Calculated properties

compound  symmetry  case  method  remark  mean atomic volume [Å3/atom]  lab value
rhombohedral Lu8O8H7F  R3m, No. 160  -  HSE06  -  11.9  -
Ti12Cu3Ni  I4/mmm  -  HSE12s  -  15.6  -
orthorhombic Cu2HgSnSSe3  Amm2, No. 38  -  r2SCAN  -  24.0  -
trigonal Ti5Mo  P-3m1, No. 164  -  r2SCAN  -  16.6  -
Au5Zn4Ge  P4/mmm  at 8 GPa  PBEsol  -  15.0  -
α-tetrathiafulvalene (C6H4S4)  -  at a pressure of 1.5 GPa  rVV10  -  12.6  C6H4S4 (P21/c) at ambient pressure: volume = 13.85 Å³/atom (98 K, diffraction)
orthorhombic Cu3TlS6  Cmmm, No. 65  -  PBEsol  -  18.2  -
hexagonal titanium dioxide  P6_222, No. 180  relaxed from P3221  Buckingham (force field)  -  21.4  TiO2 (P42/mnm): volume = 10.41 Å³/atom (diffraction)
rhombohedral Co2In2Cu  R3m, No. 160  -  MACE-MPA-0 (machine-learned potential)  -  15.8  -
trigonal TaWSSe3  P-3m1, No. 164  -  HSE06+D3(BJ)  -  19.2  -
rhombohedral silver cyanide  R3m, No. 160  biaxial ε∥ = -1%, (11-20) plane  LDA  doubtful: it relaxed to a cell whose proportions differ from the given one's by over 8%  15.9  -
Ti3Se5  C2/c  +3.6% uniaxial strain along [010]  PET-OMat-S (machine-learned potential)  -  21.5  -